First-principles data

EV93 predicts that coffinite (uranium(IV) silicate) has a net magnetic moment of 0.3 μB/atom. hybrid DFT (HSE06) predicts that Lu$_{2}$NBi (P4/nmm, tetragonal) has a volume of 22 Å³/atom. r²SCAN+D3(BJ) predicts that IrSnSe$_{4}$ (P2/m, monoclinic) has a bulk modulus of 57 GPa. DFT (r2SCAN) predicts that Ga4Al3N2As5 (Imm2) has a calculated band gap of 0.2 eV. DFT (r2SCAN) gives CoNi$_{4}$Al$_{5}$ (P3m1, trigonal) (at 4 GPa) a density of states within about 0.2 eV of the Fermi level of 0.565 states/eV per atom, a spin polarisation near the Fermi level of -25.51 % and a largest spin moment on one atom of 1.532 μB. DFT (PBEsol) gives VMo$_{2}$NbSe$_{8}$ (P2/m, monoclinic) a volume of 19 Å³/atom. DFT (PBEsol) gives rock-salt SrO (Fm-3m) (+3% biaxial strain in the (110) plane) a hole mass (harmonic mean over directions) of 0.884 m_e, an energy relative to the unstrained cell of 17.17 meV/atom and a mean in-plane stress, positive in tension of 5.277 GPa. SevenNet-0 (machine-learned potential) gives pyrochlore Lu$_{2}$V$_{2}$O$_{7}$ (Fd$\bar{3}$m, cubic) (at 2 GPa) a volume of 11 Å³/atom. r²SCAN+rVV10 gives Mg$_{3}$Ru$_{2}$In$_{2}$ (R$\bar{3}$m, rhombohedral) a formation energy of -0.1 eV/atom. DFT (PBEsol) gives Ga$_{2}$AlBP$_{3}$Sb (P3m1, trigonal) (+1.5% biaxial strain in the (0001) plane, other dimensions held) a density of states within about 0.2 eV of the Fermi level of 0.133 states/eV per atom, an energy relative to the unstrained cell of 4.492 meV/atom and a mean in-plane stress, positive in tension of 2.435 GPa. rVV10 predicts that C4H6As10 (P21/c) (at 1 GPa) has a volume of 17 Å³/atom. DFT (r2SCAN) gives CsCuAs (C2/m, monoclinic) (-1% biaxial strain in the (100) plane) a volume of 31 Å³/atom. DFT (r2SCAN) gives calcium scandate (CaSc$_{2}$O$_{4}$) (Fd$\bar{3}$m, cubic) an elastic constant C44 of 77.18 GPa, a Poisson's ratio (Hill average) of 0.341, a longitudinal speed of sound in a polycrystal of 7.884 km/s, a transverse speed of sound in a polycrystal of 3.876 km/s and an elastic Debye temperature of 546.8 K. DFT (LDA) predicts that body-centered cubic palladium has a calculated band gap of 0.0 eV. Experiment gives Pd (phase not stated) a band gap of 0 eV (a metal, no gap). DFT (LDA) predicts that Mg$_{2}$CdZnTe$_{4}$ (C2, monoclinic) (remark: doubtful: it includes the strain energy of another functional's geometry) has a formation energy of -0.6 eV/atom. DFT (PBEsol) predicts that rubidium hexafluorosilicate (Rb$_{2}$SiF$_{6}$) (Fm$\bar{3}$m, cubic) has a mean electron effective mass of 0.53 m_e. TASK gives PbSnS$_{2}$ (Amm2, orthorhombic) (+2% biaxial strain in the (001) plane, other dimensions held) a hole mass (harmonic mean over directions) of 0.264 m_e. rev-vdW-DF2 predicts that carbon dioxide (CO$_{2}$) (Pnma, orthorhombic) (at 2 GPa) (remark: doubtful: the differences between the cells may be largely numerical noise or rounding; without LO-TO splitting) has a highest zone-center phonon frequency of 2336 cm-1. In experiments on CO2 (alpha-CO2 (cubic), Pa-3), the highest zone-centre phonon is 2344 cm⁻¹ (film, 65 K, infrared transmission spectroscopy). DFT (LDA) gives TiHfCN (P4/mmm, tetragonal) a volume of 11 Å³/atom. DFT (PBEsol) predicts that Fe2Ni3Cu (P4/mmm) (+1.5% biaxial strain in the (110) plane) has a lattice constant a of 2.475 Å, a lattice constant c of 10.66 Å, a density of 8.936 g/cm³, a mean distance to the nearest neighbour of 2.458 Å, a shortest distance from Ni to its first shell of neighbours of 2.450 Å and a longest distance from Ni to its first shell of neighbours of 2.539 Å. DFT (r2SCAN) predicts that TiVF$_{6}$ (I4/mmm, tetragonal) has a density of 2.980 g/cm³, a mean distance to the nearest neighbour of 1.911 Å, a lattice constant a of 5.513 Å, a lattice constant c of 7.804 Å and a mean distance from the Ti site to its 6 nearest neighbours of 1.898 Å. PBEsol+DMFT gives Cu9Se8 (Fm-3m) a largest lasting moment of a d shell in the paramagnet of 0.019 μB, a largest instantaneous moment of a d shell of 0.437 μB and a mass enhancement of the quasiparticles of 1.012. HSE06@PBE gives orthorhombic sodium tetrafluoroborate (+2.4% uniaxial strain along [001]) a calculated smallest direct gap of 10.51 eV. hybrid DFT (HSE06) gives strontium zirconium selenide (SrZrSe$_{3}$) (Pnma, orthorhombic) (-0.5% uniaxial strain along [001]) a calculated smallest direct gap of 0.913 eV.